Computed values

Calculations on Bi2MnTiO6 (Pc) with r²SCAN+U yield a maximum on-site magnetic moment of 4.11 μ_B, a μ_0M_s of 0.00 T and an energy gain of the FM state over the most stable alternative spin configuration of -1 meV per magnetic atom.
With r²SCANh, we obtain for SnGeSe<sub>2</sub> (No. 198) a volume per atom of 26.9 Å^3/atom.
With PBEsol, we obtain for Mn<sub>2</sub>WSi (No. 225) a magnetic moment per atom of 0.00 μB/atom.
Calculations on Ag<sub>2</sub>CdP<sub>8</sub> (No. 14) (temperature: 300) with Boltzmann equation in r²SCAN+rVV10 yield an isotropic average of the lattice thermal conductivity tensor at 300 K (Boltzmann transport, r2SCAN meta-GGA) of 0.94 W/m-K, a lattice contribution to the thermal conductivity along the least conducting axis at 300 K, calculated by solving the BTE with the r²SCAN functional of 0.71 W/m-K, a r2SCAN Boltzmann-transport lattice thermal conductivity anisotropy (highest/lowest direction) at 300 K of 1.68, an average frequency-normalised phonon linewidth at 300 K (Boltzmann transport, r2SCAN) of 3.55 % and a proportion of κ<sub>L</sub> due to wave-like phonon tunnelling at 300 K (Boltzmann equation, r2SCAN) of 18.91 %.
Calculations on SrCdTaN<sub>3</sub> (No. 9) with HSE06 yield a volume per atom of 17.0 Å^3/atom.
Calculations on CsPrMgCd<sub>2</sub>S<sub>5</sub> (No. 156) (carriers: electrons) with full matrix elements in PBEsol, on HSE06's bands yield a mobility of electrons from a full-matrix-element calculation of 100 cm² V⁻¹ s⁻¹.
With HSE06+D3, we obtain for SnGeO<sub>3</sub> (No. 148) a calculated lowest direct bandgap of 3.86 eV, a crystallographic density D<sub>x</sub> of 5.60 g/cm³ and a ΔE vs. competing phases of 20 meV per atom.
With r2SCAN, we obtain for HgZnSe<sub>2</sub> (No. 122) an E<sub>form</sub> of -0.55 eV/atom.
Calculations on CrRh<sub>3</sub>O<sub>6</sub> (No. 146) (temperature: 300) with r2SCAN (remark: without scattering by spins) yield a r2SCAN Boltzmann-transport lattice thermal conductivity κ<sub>l</sub> along the best-conducting direction at 300 K of 58.21 W/m-K, a r2SCAN-BTE orientationally averaged lattice thermal conductivity at 300 K in the isotopically pure limit of 55.87 W/m-K, a r2SCAN phonon thermal conductivity in the a direction at 300 K from Boltzmann transport theory of 54.49 W/m-K, a lattice thermal cond. κ<sub>latt</sub> ∥ b (T = 300 K, r2SCAN, Boltzmann eq.) of 54.49 W/m-K and a lattice thermal conductivity along [001] at 300 K obtained by solving the BTE with r2SCAN force constants of 58.21 W/m-K.
With HSE06, we obtain for ZnBe<sub>4</sub>Te<sub>4</sub>S (No. 160) an E<sub>form</sub> of -0.60 eV/atom.
With r2SCAN, we obtain for the (201) surface of Pb<sub>4</sub>Sn<sub>2</sub>Ta<sub>2</sub>O<sub>13</sub> (No. 20) (remark: may be polar) a specific surface energy of 1.17 J/m2.
Calculations on Zn<sub>2</sub>BeFeSi<sub>2</sub>O<sub>8</sub> (No. 146) with r²SCAN+U yield a crystallographic density D<sub>x</sub> of 3.92 g/cm³ and a ΔE vs. competing phases of 17 meV per atom.
Calculations on Al<sub>6</sub>TeO<sub>12</sub> (No. 12) with r2SCAN yield a r2SCAN phonon thermal conductivity in the a direction at 300 K from Boltzmann transport theory of 12.29 W/m-K, a lattice thermal cond. κ<sub>latt</sub> ∥ b (T = 300 K, r2SCAN, Boltzmann eq.) of 15.27 W/m-K, a lattice thermal conductivity along [001] at 300 K obtained by solving the BTE with r2SCAN force constants of 10.05 W/m-K, a phonon mean free path at 50% cumulative lattice thermal conductivity at 300 K (BTE, r2SCAN) of 80.8 nm, a r2SCAN-BTE orientationally averaged lattice thermal conductivity at 300 K in the isotopically pure limit of 12.38 W/m-K and a Γ<sub>4ph</sub>/Γ<sub>total</sub> of heat-carrying phonons at 300 K (r2SCAN, BTE) of 2.0 %.
With Boltzmann equation in r²SCAN+rVV10, we obtain for NaSbTeSe (R3m) (temperature: 300) an average frequency-normalised phonon linewidth at 300 K (Boltzmann transport, r2SCAN) of 13.05 %.
With r2SCAN, we obtain for AlB2-type CaGa<sub>2</sub> an E<sub>form</sub> of -0.58 eV/atom. As measured, CaGa2 (P63/mmc) has a formation enthalpy of -116 kJ/mol, or -0.402 eV per atom (give or take 0.05, at 298 K, by liquid-gallium solution calorimetry).
Calculations on BaNi<sub>2</sub>F<sub>6</sub> (No. 62) with HSE06 yield a frequency of the highest optical mode at Γ calculated with the HSE06 hybrid functional, neglecting LO–TO splitting of 518 cm^-1, an IR intensity of the strongest mode (HSE06) of 312 km/mol per formula unit, a total IR intensity per unit volume (HSE06) of 15.61 km/mol per Å³ and a HSE06 intensity of the strongest IR band as a share of the total IR intensity of 16 %.
Calculations on LaSiP<sub>3</sub> (No. 33) (temperature: 300) with HSE06 yield a lattice thermal cond. κ<sub>latt</sub> ∥ c (T = 300 K, HSE06, Boltzmann eq.) of 8.80 W/m-K.
With r2SCAN, we obtain for the (10-11) surface of W<sub>3</sub>N<sub>2</sub> (No. 166) a work function Φ of 4.93 eV.
Calculations on Ba<sub>2</sub>PtTe (No. 225) with r²SCAN+rVV10 yield a modulus of elasticity in shear of 14 GPa and an elastic modulus of 38 GPa.
Calculations on MoB<sub>2</sub>O<sub>6</sub> (No. 5) (gap: HSE06, wavelength: 589, thickness: 500) with r²SCAN with independent particles and HSE06's gap yield a polarization anisotropy of the absorption onset of 0.03 eV, an absorption coefficient at 589 nm of 0.00 per μm, a maximum theoretical power conversion efficiency (PCE) of a solar absorber layer 500 nm thick of 0.0 %, an IPA optical dielectric constant of 2.82 and a ν<sub>d</sub> of 35.1.
With r2SCAN, we obtain for MgZnSi2N4 (P21) a volume per atom of 10.4 Å^3/atom.
Calculations on In<sub>4</sub>Ga<sub>3</sub>N<sub>7</sub> (No. 144) with r2SCAN yield a modulus of elasticity in shear of 74 GPa and an elastic modulus of 193 GPa.
Calculations on the (10-10) surface of Pd2Hg (P-3m1) with r²SCAN+rVV10 yield a work function Φ of 4.70 eV.
Calculations on double perovskite Sr2AlTaO6 (Fm-3m) (temperature: 300, mass of: Sr, mass: 152.0) with Boltzmann equation in the hybrid HSE06, with Sr's mass set to 152 yield an average κ<sub>L</sub> at 300 K (HSE06 BTE, one element's mass modified) of 8.61 W/m-K, a maximum directional κ<sub>lat</sub> at T = 300 K from the phonon BTE with HSE06 force constants and an artificial mass for one element of 8.61 W/m-K, a smallest principal value of the HSE06 BTE lattice thermal conductivity tensor at 300 K with the mass of one element artificially altered of 8.61 W/m-K, a lattice thermal conductivity anisotropy ratio κ<sub>max</sub>/κ<sub>min</sub> at 300 K (BTE, HSE06, one element's mass changed) of 1.00, an isotopically pure κ<sub>lat</sub> at 300 K (orientational average, phonon BTE, HSE06, mass substitution on one element) of 8.65 W/m-K and an average fractional linewidth Γ/ω at T = 300 K from the HSE06 phonon BTE with a fictitious mass for one atomic species of 2.03 %.